Calculated properties

compound  space group  system  measured  functional  remark  volume per atom [Å^3/atom]
Ba$_{2}$AlTaO$_{6}$  Fm$\bar{3}$m, cubic  under 5 GPa  -  DFT (PBEsol)  -  12.2
B2BrI5  Pm  at 6 GPa  -  PET-OMat-S+D3(BJ) (machine-learned potential)  -  27.1
AgErTe$_{2}$  R$\bar{3}$m, rhombohedral  -  -  DFT (r2SCAN)  doubtful: the cell isn't fully relaxed  28.9
TaMoNiPt  Pmmm, orthorhombic  -  -  r2SCAN+rVV10  -  14.6
Mg$_{2}$CuSi$_{2}$  P4/mbm, tetragonal  -  -  r2SCAN+SOC  -  16.4
CuInGa4Se8  P-42m  -  -  SG4  -  23.8
Pd2B  Pnnm  -  volume 12.47 Å³/atom (diffraction)  DFT (PBEsol)  -  12.4
V$_{2}$WSi$_{6}$  C222, orthorhombic  -  -  DFT (r2SCAN)  -  12.8
YSc$_{2}$AlN$_{4}$  R$\bar{3}$m, rhombohedral  +1.6% equibiaxial strain in (10$\bar{1}$0)  -  hybrid DFT (HSE06)  -  11.6
CoPdNi$_{4}$  P3m1, trigonal  under uniaxial strain of -1.2% in the [11$\bar{2}$0] direction  -  HISS  doubtful: the cell isn't fully relaxed  12.7
AgCuSc$_{2}$Se$_{4}$  I$\bar{4}$2m, tetragonal  -  -  DFT (PBEsol)  -  24.9
CrNi2  P63/mmc  -  -  DFT (PBEsol)  -  10.6
Zr$_{3}$CuZn$_{2}$  P4/mmm, tetragonal  -  -  MACE-MPA-0 (machine-learned potential)  -  18.2
Ca$_{2}$AuGa$_{3}$  Cm, monoclinic  -  -  MACE-MPA-0 (machine-learned potential)  -  21.9
VRh  Cmcm, orthorhombic  -  VRh (P4/mmm): volume 13.58 Å³/atom (diffraction)  DFT (PBEsol)  -  13.2
ZnHgTeSe  Cm, monoclinic  -  -  hybrid DFT (HSE06)  -  28.9